Calculated properties

| crystal | space group | case | theory | remark | result | observed |
|---|---|---|---|---|---|---|
| SrCu₃O₄ | Pm3̄n, #223 | Ga incorporated on the Cu sublattice, 1 of 12 replaced | DFT-HSE06 | - | density of states N(E) averaged over approximately EF ± 0.4 eV 0.276 states/eV per atom | - |
| NbPd₆Cu | P4/mmm, #123 | neutral Pd-on-Cu antisite defect, 32-atom simulation cell | DFT-HSE06 | - | density of states N(E) averaged over approximately EF ± 0.4 eV 0.500 states/eV per atom | - |
| ScAg₂Sb | P4/mmm, #123 | - | DFT-HSE06 | - | density of states N(E) averaged over approximately EF ± 0.4 eV 0.215 states/eV per atom | - |
| ruthenium dinitride(100) | Pnnm, #58 | d_slab = 4.1 Å | HSEsol+SOC | - | density of states N(E) averaged over approximately EF ± 0.2 eV 0.326 states/eV per atom | - |
| Ag2CdGeSe3Te | Amm2 | - | PET-OMAD-S (machine-learned potential) | - | incompressibility 47 GPa | - |
| Ti2MoC2Si | P63mc | Al substituting for Ti (3-fold site), 1 in 16 | DFT-r2SCAN | - | substitution energy E_sub 2.34 eV | - |
| NiAuSn₆ | C2/m, #12 | - | optPBE-vdW | doubtful: it includes the strain energy of another functional's geometry | formation energy from the elements -0.04 eV/atom | - |
| CoCu₂Al₄ | - | slab model of the (100) surface, ca. 12 Å thick, in the ordered crystal's own setting, outermost Al sites occupied by Sn | DFT-HSE06 | - | calculated band gap 0.00 eV | - |
| SrAg₂Al₃ | P6/mmm, #191 | Au incorporated on the Ag sublattice, 1 of 12 replaced | PET-OMat-S (machine-learned potential) | - | substitution energy E_sub -0.86 eV | - |
| alpha-nickel molybdate | C2/m, #12 | Ta incorporated on the Mo sublattice (site 1 of 2), 1 of 4 replaced | vdW-DF2 | - | net spin magnetisation per cell 7 μB; maximum local spin moment 1.516 μB | - |
| Sc₄CSe₃ | Cmmm, #65 | neutral Sc vacancy defect (12-fold site), 32-atom simulation cell | OFR2 | - | density of states N(E) averaged over approximately EF ± 0.4 eV 0.336 states/eV per atom | - |
| Cu3Au-type Pt₃In | - | Al incorporated on the Pt sublattice, 1 of 24 replaced | DFT-HSE06 | - | substitution energy E_sub -2.10 eV | - |
| Nb4Ru5Zn | P4/mmm | (110) surface, 4.4 Å film | DFT-r2SCAN | - | electron work function 4.50 eV | - |
| strontium metasilicate | R3̄m, #166 | - | DFT-PBEsol | - | CBM effective mass 0.44 mₑ | - |
| two-layer pseudowollastonite (calcium metasilicate) | - | - | GW (G0W0 from r2SCAN) | - | calculated widest gap in the density of states around EF 7.277 eV; calculated energy gap between occupied and unoccupied states 7.277 eV | - |
| Fe₃Ni₂ | Pmna, #53 | - | PBEsol+SOC | - | net magnetization 1.77 μB/atom | Fe0.6Ni0.4 (alloy, Fm-3m): saturation moment per atom = 1.8 μB (experimental value quoted from Swartzendruber et al.) |
| ScNiAlN | P4/nmm | - | DFT (LDA) | doubtful: it includes the strain energy of another functional's geometry | formation energy from the elements -1.20 eV/atom | - |
| Al₈P₇As | Amm2, #38 | - | rMGGAC | - | calculated widest gap in the density of states around EF 2.166 eV; calculated energy gap between occupied and unoccupied states 2.166 eV | - |
| NaLi₂H₃N₂ | Pm, #6 | - | TASK | - | calculated widest gap in the density of states around EF 3.212 eV; calculated energy gap between occupied and unoccupied states 3.212 eV | - |
| In2Ga2N3As | Cm | neutral In vacancy (next to 2 N), 32-atom cell, from the pure elements | PET-MAD-S 1.6 (machine-learned potential) | - | E_form 0.73 eV | - |
| diamond cubic tin | - | substitutional Li, 1 of 32 replaced | DFT-r2SCAN | doubtful | substitution energy E_sub 1.30 eV | - |
| Sr₃CaAg₈ | C2, #5 | - | DFT-PBEsol | - | formation energy from the elements -0.27 eV/atom | - |
| L12 titanium trialuminide | Pm3̄m, #221 | Sn incorporated on the Al sublattice, 1 of 24 replaced | MS-PBEl | doubtful: it includes the strain energy of another functional's geometry | substitution energy E_sub 0.89 eV | - |
| AgPb2ClBr4 | C2/m | (100) surface, 11.9 Å film | HSE12 | - | ionization potential 7.35 eV | - |
| WMn₂ | P6₃/mmc, #194 | Mg incorporated on the Mn sublattice (site 1 of 2), 1 of 24 replaced | DFT-r2SCAN | - | lattice parameter along the a axis 4.685 angstrom; cell parameter along the c axis 7.744 angstrom; mean dopant-site bond length (CN = 6) 2.459 angstrom; lattice volume change on a per-atom basis 1.143 % | - |
| Ti4TaAl5 | P4/mmm | (110) surface, 4.0 Å film | DFT-HSE06 | - | calculated band gap 0.00 eV | - |
| Hg4Zn2Se3Te3 | Pm | As substituting for Se (site 1 of 3), 1 in 6 | optB88-vdW | doubtful: it includes the strain energy of another functional's geometry | substitution energy E_sub 1.04 eV | - |
| Hf₂AlC MAX phase(101̄0) | - | d_slab = 8.4 Å | DFT-HSE06 | - | electron work function 3.87 eV | - |
| Ba₄SnP | P4/mmm, #123 | - | DFT-HSE06 | doubtful: it includes the strain energy of another functional's geometry | formation energy from the elements -0.79 eV/atom | - |
| Bi2In2Sb2Te9 | Cm | sheet, 2 layers | DFT-r2SCAN | doubtful | ionization potential 5.21 eV | - |
| beta-aluminium titanate | Cmcm, #63 | - | TASK | - | calculated widest gap in the density of states around EF 3.915 eV; calculated energy gap between occupied and unoccupied states 3.915 eV | - |
| Rh₂Co₃(101) | I4/mmm, #139 | d_slab = 5.1 Å | DFT-PBEsol | - | net magnetization 1.29 μB/atom | - |